First-principles data

Task: estimate the DFT-PBEsol result for Mg substituting for Li in Li6CoCl8 in I4/mmm (1 in 12).
Answer: unit cell dimension a 7.153 Å, c-axis length 10.10 Å, doped-site bond distance d$_{avg}$, averaged over the 6 nearest neighbours 2.482 Å and relative variation of the volume per atom 0.384 %

Q: What does DFT-PBEsol give for Al$_3$Ga$_3$As$_2$P$_4$ in Cm, No. 8?
A: The average nearest-neighbor distance around As (CN = 4) is 2.431 Å and the average nearest-neighbor distance around P (CN = 4) is 2.375 Å.

Task: estimate the PBEsol+D3(BJ) result for a germanium atom occupying a boron lattice site in boron thiophosphate in I$\bar{4}$, No. 82 (1 out of 5) (remark: doubtful: it includes the strain energy of another functional's geometry).
Answer: substitution energy 1.81 eV

Task: estimate the SevenNet-l3i5 (machine-learned potential) result for HfZrGe$_4$Si$_2$O$_{16}$ in C2/m, No. 12.
Answer: G$_H$ 124.8 GPa, polycrystalline Young's modulus (Hill) 315.6 GPa, maximum zone-centre vibrational frequency of the computational cell 839.0 cm-1 and HfGe$_2$SiO$_8$–ZrGe$_2$SiO$_8$ mixing energy (P2/m endmembers as reference) 0.491 meV atom⁻¹

Q: What does DFT-PBE give for Mg$_5$SSe$_3$Te in Imm2, No. 44?
A: The average volume per atom is 27.5 A^3/atom.

Q: What does DFT-PBE give for WCrN$_2$ in I4mm, No. 107?
A: The average volume per atom is 11.0 A^3/atom.

Task: estimate the DFT-r2SCAN result for a neutral Al vacancy (site 1 of 3) in TaNbAl6 in Cmmm (32-atom cell, from the pure elements).
Answer: formation energy 2.39 eV

Measurements on bulk ZnO (P63mc) find a band gap of 3.37 eV (powder, 10 K, photoluminescence).
Task: estimate the HSE06@PBE result for a (10$\bar{1}$0)-oriented B4 zinc oxide surface (8.5-Å-thick slab).
Answer: calculated lowest direct band-gap energy E$_{dir}$ 2.618 eV

Task: estimate the DFT-PBE result for Ni2AuBi in Fm-3m.
Answer: average volume per atom 16.6 A^3/atom

Q: What does DFT-r2SCAN give for the (100) surface of Li2ScInO4 in I-4m2 (8.5 Å film)?
A: The surface energy is 0.96 J/m2.

Task: estimate the DFT-PBE result for a neutral Cu vacancy in Au2CuIn in P4/mmm (under +1% of biaxial strain in the (001) plane, 32-atom cell).
Answer: electronic density of states near the Fermi level (within about 0.4 eV) 0.305 states/eV per atom

Task: estimate the RPBE result for a (10$\bar{1}$1)-oriented BaCd$_2$P$_2$ surface in P$\bar{3}$m1, No. 164 (3.4-Å-thick slab).
Answer: conduction band minimum below the vacuum level 2.53 eV

Q: What does vdW-DF-C09 give for a (010)-oriented HfVSi$_4$ surface in Amm2, No. 38 (5.4-Å-thick slab) (remark: doubtful: it includes the strain energy of another functional's geometry)?
A: The surface energy is 2.27 J/m2.

Task: estimate the DFT (LDA) result for a (10-10) film of InP (about 10 Å thick).
Answer: electronic density of states near the Fermi level (within about 0.2 eV) 0.503 states/eV per atom

Q: What does DFT-PBEsol give for a neutral lithium-on-scandium antisite in LiCoSc$_2$ in Fm$\bar{3}$m, No. 225 (32-site supercell, all Δμ = 0 relative to the elemental phases)?
A: The formation energy is 1.13 eV.

Task: estimate the HSE06@PBE result for germanium disulfide in P4$_2$/nmc, No. 137.
Answer: calculated lowest direct band-gap energy E$_{dir}$ 2.286 eV

Q: What does r2SCAN+D3(BJ) give for Al4Sb3As in P-43m?
A: The hole effective mass (harmonic mean over directions) is 0.209 m_0, the G$_H$ is 35.11 GPa, the polycrystalline Young's modulus (Hill) is 88.60 GPa, the maximum zone-centre vibrational frequency of the computational cell is 363.2 cm-1, the AlAs–AlSb mixing energy (F$\bar{4}$3m endmembers as reference) is 27.24 meV atom⁻¹ and the Voigt-Reuss-Hill Poisson ratio ν$_{VRH}$ is 0.262.

Task: estimate the PET-MAD-S 1.6 (machine-learned potential) result for ZrMoN$_2$ in P$\bar{6}$m2, No. 187.
Answer: formation energy -1.04 eV/atom

Q: What does DFT-PBEsol give for K$_3$Mo$_2$O$_7$I in P6$_3$/mmc, No. 194?
A: The formation energy is -2.05 eV/atom.

Q: What does DFT-PBE give for a tin atom occupying an aluminum lattice site (site 1 of 3) in GaAl$_3$B$_2$As$_6$ in Cm, No. 8 (1 out of 9)?
A: The unit cell dimension a is 12.84 Å, the b-axis length is 3.851 Å, the c-axis length is 11.01 Å, the doped-site bond distance d$_{avg}$, averaged over the 4 nearest neighbours is 2.584 Å and the relative variation of the volume per atom is 1.487 %.

Task: estimate the PBE+D3(BJ) result for a 2D form of vanadium(III) oxychloride in Pmmn, No. 59 (layer count 1).
Answer: net spin moment 0.67 μ_B/atom

Task: estimate the DFT-PBE result for Ca2ZnGe3H2 in Pm.
Answer: unit cell dimension a 4.775 Å, b-axis length 4.160 Å and c-axis length 7.197 Å

Task: estimate the PBE+D3 result for Cd$_3$HgSe$_2$S$_2$ in Pm, No. 6 (remark: doubtful: it includes the strain energy of another functional's geometry).
Answer: Cd$_3$HgSe$_4$–Cd$_3$HgS$_4$ mixing energy (Pm endmembers as reference) 2.095 meV atom⁻¹

Q: What does PET-OMAD-S (machine-learned potential) give for In substituting for Ge (site 2 of 2) in GeSi5 in P3m1 (1 in 6)?
A: The substitution energy is 1.18 eV.